[DFT (r2SCAN)] PdAcH3 (Pm-3m): ω_max(Γ) without LO-TO splitting = 827 cm⁻¹, wavenumber of the softest optical phonon = -27 cm⁻¹
[r2SCAN+rVV10] Ca(OH)Cl (calcium hydroxychloride) (P63mc): ω_max(Γ) without LO-TO splitting = 3745 cm⁻¹, frequency of the most intense IR-active mode = 653 cm⁻¹, IR intensity ratio I_max/ΣI = 32 %, IR intensity of the strongest mode = 463 km/mol per formula unit, total integrated infrared absorption intensity per unit volume = 22.99 km/mol per Å³
[DFT (r2SCAN)] AlRb2CsF6 (P4/nmm): ω_max(Γ) without LO-TO splitting = 593 cm⁻¹, frequency of the most intense IR-active mode = 571 cm⁻¹, IR intensity ratio I_max/ΣI = 46 %, IR intensity of the strongest mode = 1014 km/mol per formula unit, total integrated infrared absorption intensity per unit volume = 12.31 km/mol per Å³
[r2SCAN+rVV10] TiO(SO4) (titanyl sulfate) (Pnma): ω_max(Γ) without LO-TO splitting = 1220 cm⁻¹, wavenumber of the most intense Raman band in the 120–400 cm⁻¹ region = 282 cm⁻¹, Raman scattering efficiency of the strongest peak in the 120–400 cm⁻¹ range = 763.5 10⁻⁹ per cm and steradian, differential Raman cross-section per unit volume summed over all non-LO lines between 120 and 400 cm⁻¹ = 1435.8 10⁻⁹ per cm and steradian, Raman area ratio A_peak/A_total (strongest peak within 120–400 cm⁻¹ over full spectrum) = 13 %
[DFT (r2SCAN)] GaNaBr3 (R-3): ω_max(Γ) without LO-TO splitting = 315 cm⁻¹, wavenumber of the most intense Raman band in the 120–400 cm⁻¹ region = 164 cm⁻¹, Raman scattering efficiency of the strongest peak in the 120–400 cm⁻¹ range = 378.5 10⁻⁹ per cm and steradian, differential Raman cross-section per unit volume summed over all non-LO lines between 120 and 400 cm⁻¹ = 442.3 10⁻⁹ per cm and steradian, Raman area ratio A_peak/A_total (strongest peak within 120–400 cm⁻¹ over full spectrum) = 41 %
[DFT (r2SCAN)] SnWO4 (tin tungstate) (P213): ω_max(Γ) without LO-TO splitting = 972 cm⁻¹, wavenumber of the most intense Raman band in the 120–400 cm⁻¹ region = 317 cm⁻¹, Raman scattering efficiency of the strongest peak in the 120–400 cm⁻¹ range = 205.1 10⁻⁹ per cm and steradian, differential Raman cross-section per unit volume summed over all non-LO lines between 120 and 400 cm⁻¹ = 595.4 10⁻⁹ per cm and steradian, Raman area ratio A_peak/A_total (strongest peak within 120–400 cm⁻¹ over full spectrum) = 11 %; vs lab value: highest zone-centre phonon 955.8 cm⁻¹ (Raman and infrared spectroscopy)
[DFT (r2SCAN)] Na2ZnSe2O6 (R-3): ω_max(Γ) without LO-TO splitting = 801 cm⁻¹, wavenumber of the most intense Raman band in the 700–1400 cm⁻¹ region = 801 cm⁻¹, Raman scattering efficiency of the strongest peak in the 700–1400 cm⁻¹ range = 342.4 10⁻⁹ per cm and steradian, differential Raman cross-section per unit volume summed over all non-LO lines between 700 and 1400 cm⁻¹ = 342.4 10⁻⁹ per cm and steradian, Raman area ratio A_peak/A_total (strongest peak within 700–1400 cm⁻¹ over full spectrum) = 57 %
[DFT (r2SCAN)] ReTiSi4 (Cmmm): ω_max(Γ) without LO-TO splitting = 411 cm⁻¹, wavenumber of the softest optical phonon = 187 cm⁻¹, rms vibrational wavenumber = 291 cm⁻¹
[DFT (r2SCAN)] BeKSb (P63/mmc): ω_max(Γ) without LO-TO splitting = 497 cm⁻¹, frequency of the most intense IR-active mode = 497 cm⁻¹, IR intensity ratio I_max/ΣI = 84 %, IR intensity of the strongest mode = 667 km/mol per formula unit, total integrated infrared absorption intensity per unit volume = 9.50 km/mol per Å³
[DFT (r2SCAN)] ferroelectric LiNbO3 (R3c): ω_max(Γ) without LO-TO splitting = 889 cm⁻¹, Raman scattering efficiency of the strongest peak in the 120–400 cm⁻¹ range = 900.6 10⁻⁹ per cm and steradian, differential Raman cross-section per unit volume summed over all non-LO lines between 120 and 400 cm⁻¹ = 3466.2 10⁻⁹ per cm and steradian, Raman area ratio A_peak/A_total (strongest peak within 120–400 cm⁻¹ over full spectrum) = 17 %; vs lab value: LiNbO3 (R-3): highest zone-centre phonon 738 cm⁻¹ (powder, Raman scattering)
[DFT (r2SCAN)] O3-RhNaO2 (R-3m): ω_max(Γ) without LO-TO splitting = 513 cm⁻¹, frequency of the most intense IR-active mode = 510 cm⁻¹, IR intensity ratio I_max/ΣI = 83 %, IR intensity of the strongest mode = 1491 km/mol per formula unit, total integrated infrared absorption intensity per unit volume = 42.07 km/mol per Å³
[r2SCAN+rVV10] Al4Rb3SbBr12 (I23): ω_max(Γ) without LO-TO splitting = 398 cm⁻¹, wavenumber of the most intense Raman band in the 120–400 cm⁻¹ region = 173 cm⁻¹, Raman scattering efficiency of the strongest peak in the 120–400 cm⁻¹ range = 258.6 10⁻⁹ per cm and steradian, differential Raman cross-section per unit volume summed over all non-LO lines between 120 and 400 cm⁻¹ = 278.2 10⁻⁹ per cm and steradian, Raman area ratio A_peak/A_total (strongest peak within 120–400 cm⁻¹ over full spectrum) = 43 %
[DFT (r2SCAN)] V2SrH6 (P6/mmm): ω_max(Γ) without LO-TO splitting = 1506 cm⁻¹, wavenumber of the softest optical phonon = 135 cm⁻¹, in-phase vibration frequency of H and its periodic replicas = 1188 cm⁻¹
[DFT (r2SCAN)] Cd2LaSi2 (I4/mmm): ω_max(Γ) without LO-TO splitting = 244 cm⁻¹, wavenumber of the softest optical phonon = -32 cm⁻¹
[DFT (r2SCAN)] Cr2CaAs2 (I4/mmm): ω_max(Γ) without LO-TO splitting = 261 cm⁻¹, wavenumber of the softest optical phonon = 109 cm⁻¹, in-phase vibration frequency of Ca and its periodic replicas = 119 cm⁻¹
[r2SCAN+rVV10] KGeBrF2 (P21/m): ω_max(Γ) without LO-TO splitting = 556 cm⁻¹, wavenumber of the most intense Raman band in the 120–400 cm⁻¹ region = 142 cm⁻¹, Raman scattering efficiency of the strongest peak in the 120–400 cm⁻¹ range = 1293.8 10⁻⁹ per cm and steradian, differential Raman cross-section per unit volume summed over all non-LO lines between 120 and 400 cm⁻¹ = 1449.4 10⁻⁹ per cm and steradian, Raman area ratio A_peak/A_total (strongest peak within 120–400 cm⁻¹ over full spectrum) = 32 %
[DFT (r2SCAN)] NbBO4 (I41/amd): ω_max(Γ) without LO-TO splitting = 986 cm⁻¹, wavenumber of the most intense Raman band in the 120–400 cm⁻¹ region = 239 cm⁻¹, Raman scattering efficiency of the strongest peak in the 120–400 cm⁻¹ range = 99.1 10⁻⁹ per cm and steradian, differential Raman cross-section per unit volume summed over all non-LO lines between 120 and 400 cm⁻¹ = 143.9 10⁻⁹ per cm and steradian, Raman area ratio A_peak/A_total (strongest peak within 120–400 cm⁻¹ over full spectrum) = 7 %
[DFT (r2SCAN)] RbBrF6 (R-3): ω_max(Γ) without LO-TO splitting = 560 cm⁻¹, wavenumber of the most intense Raman band in the 120–400 cm⁻¹ region = 246 cm⁻¹, Raman scattering efficiency of the strongest peak in the 120–400 cm⁻¹ range = 77.3 10⁻⁹ per cm and steradian, differential Raman cross-section per unit volume summed over all non-LO lines between 120 and 400 cm⁻¹ = 113.4 10⁻⁹ per cm and steradian, Raman area ratio A_peak/A_total (strongest peak within 120–400 cm⁻¹ over full spectrum) = 17 %; vs lab value: highest zone-centre phonon 564 cm⁻¹ (powder, Raman spectroscopy at room temperature)
[DFT (r2SCAN)] KBBr4 (Pnna): ω_max(Γ) without LO-TO splitting = 618 cm⁻¹, wavenumber of the most intense Raman band in the 120–400 cm⁻¹ region = 238 cm⁻¹, Raman scattering efficiency of the strongest peak in the 120–400 cm⁻¹ range = 86.3 10⁻⁹ per cm and steradian, differential Raman cross-section per unit volume summed over all non-LO lines between 120 and 400 cm⁻¹ = 160.9 10⁻⁹ per cm and steradian, Raman area ratio A_peak/A_total (strongest peak within 120–400 cm⁻¹ over full spectrum) = 36 %
[DFT (r2SCAN)] YIr5 (P6/mmm): ω_max(Γ) without LO-TO splitting = 213 cm⁻¹, wavenumber of the softest optical phonon = -49 cm⁻¹
[r2SCAN+rVV10] Cs2LiYBr6 (Fm-3m): ω_max(Γ) without LO-TO splitting = 228 cm⁻¹, wavenumber of the most intense Raman band in the 120–400 cm⁻¹ region = 183 cm⁻¹, Raman scattering efficiency of the strongest peak in the 120–400 cm⁻¹ range = 66.3 10⁻⁹ per cm and steradian, differential Raman cross-section per unit volume summed over all non-LO lines between 120 and 400 cm⁻¹ = 73.0 10⁻⁹ per cm and steradian, Raman area ratio A_peak/A_total (strongest peak within 120–400 cm⁻¹ over full spectrum) = 26 %
[DFT (r2SCAN)] Ag2SrP2 (I4/mmm): ω_max(Γ) without LO-TO splitting = 359 cm⁻¹, wavenumber of the softest optical phonon = 16 cm⁻¹, in-phase vibration frequency of Sr and its periodic replicas = 101 cm⁻¹
[DFT (r2SCAN)] Li2As (Pnma): ω_max(Γ) without LO-TO splitting = 462 cm⁻¹, wavenumber of the softest optical phonon = 61 cm⁻¹, rms vibrational wavenumber = 269 cm⁻¹
[DFT (r2SCAN)] BaHfV2O8 (C2/m): ω_max(Γ) without LO-TO splitting = 970 cm⁻¹, wavenumber of the most intense Raman band in the 700–1400 cm⁻¹ region = 939 cm⁻¹, Raman scattering efficiency of the strongest peak in the 700–1400 cm⁻¹ range = 238.8 10⁻⁹ per cm and steradian, differential Raman cross-section per unit volume summed over all non-LO lines between 700 and 1400 cm⁻¹ = 409.0 10⁻⁹ per cm and steradian, Raman area ratio A_peak/A_total (strongest peak within 700–1400 cm⁻¹ over full spectrum) = 27 %